Q: What does MACE-MPA-0 (machine-learned potential) give for CaCd2As2 in I4/mmm?
A: The volume is 25.2 Å³ per atom.
In the lab, CaCd2As2 (P-3m1) shows a volume of 23.99 Å³/atom (diffraction).

Q: What does PBEsol+DMFT give for Mn3Ge in I4/mmm (-1% isotropic strain within the (100) plane) (remark: not the ground state)?
A: The calculated band gap is 0.00 eV.
Experiment gives unstrained Mn3Ge (phase not stated) a band gap of 0 eV (a metal, no gap).

Q: What does HSE give for Sc3GaN4 in I4/mmm?
A: The volume is 10.9 Å³ per atom.

Task: estimate the GGA-PBEsol result for TiAl5 in Cm.
Answer: formation energy -0.17 eV per atom

Task: estimate the HSE result for NiCu4Al5 in P4/mmm.
Answer: calculated band gap 0.00 eV

Task: estimate the LDA result for LiAlS2 in I-42d.
Answer: electron effective mass 0.41 electron masses

Q: What does GGA-PBEsol give for HfTi2C in Cmmm (remark: without LO-TO splitting)?
A: The highest zone-center phonon is 656 cm⁻¹.

Task: estimate the TASK result for Mn2GeSe4 in I-42m.
Answer: electron effective mass 0.70 electron masses

Task: estimate the GGA-PBEsol result for Si3GeS4Se4 in P1.
Answer: hole mass (harmonic mean over directions) 0.796 m_e, shear modulus (Hill average) 15.76 GPa, Young's modulus (Hill average) 38.53 GPa, highest zone-centre vibration of the computed cell 517.7 cm⁻¹, energy of mixing from GeSSe and SiSSe in the Cc structure -1.861 meV/atom and Poisson's ratio (Hill average) 0.223

Task: estimate the GGA-PBEsol result for MgIn2GeN4 in I-42m.
Answer: elastic Debye temperature 466.8 K

Task: estimate the GGA-PBEsol result for Cu2HgSnSTe3 in Cm (under 3 GPa pressure).
Answer: calculated band gap 0.00 eV

Q: What does r²SCAN give for Au3Zn2Al in Cmmm?
A: The density is 13.16 g/cm³ and the mean distance to the nearest neighbour is 2.711 Å.